Computed values

At the r2SCAN+rVV10 level, InAsSe$_3$ (Pnma, No. 62) shows an atomic volume of 26.1 Å^3/atom.
At the r2SCAN+rVV10 level, WO$_3$ (Pnma, No. 62) shows a ρ of 7.86 g/cm³, an energy above the convex hull of competing phases of 72 meV/atom and a cohesion energy of 6.50 eV/atom. When WO3 (P21/c) is measured, the density is 7.16 g/cm³ (crystalline, approximate) and the cohesive energy is 2439.8 kJ/mol, or 6.3217 eV per atom (enthalpy of atomisation at 298.15 K).
At the r2SCAN level, YMg(CN$_2$)N (R3m, No. 160) shows a bulk modulus B$_0$ of 118 GPa.
At the r2SCAN+rVV10 level, Al9Sb5Te6 (Pmm2) shows a total magnetic moment per atom of 0.00 μB/atom.
According to r2SCAN, CoNiBe$_2$ (Fm-3m, No. 225) has a shear modulus of 144 GPa and a Young modulus of 352 GPa.
According to r2SCAN, Ni3Sn-type ZrNi$_3$ has an atomic volume of 12.8 Å^3/atom. In the lab, it shows a volume of 13.13 Å³/atom (diffraction).
At the HSE06 level, CsLa$_2$Ag$_3$Te$_5$ (Cmcm, No. 63) shows a computed minimum vertical gap between the valence and conduction bands of 2.03 eV.
At the r2SCAN level, Ba$_3$SrSi$_4$ (Pmm2, No. 25) shows a shear modulus of 23 GPa and a Young modulus of 58 GPa.
According to r2SCAN with independent particles and HSE06's gap, where absorption reaches 1 per μm, InGaSe$_2$ (P6$_3$mc, No. 186) has an optical absorption edge taken at α = 1 μm⁻¹ of 1.44 eV.
At the HSE06 level, Na5Nd4Ge4O16F (I-4) (remark: 4f levels left out) shows a computed energy band gap of 5.62 eV.
According to r2SCAN+DMFT at 600 K with no U on the anions and a fixed double counting, paramagnetic, TiNbO$_4$ (I4$_1$md, No. 109) (double counting: fixed, bands: r2scan, kelvin: 600, wavelength: 5000) has a lowest plasmon energy (DMFT, best-conducting or mean polarization) of 1.64 eV.
According to HSE06 with spin-orbit coupling, Pb$_4$O$_7$ (Fd-3m, No. 227) has a HSE06+SOC band gap of 0.00 eV.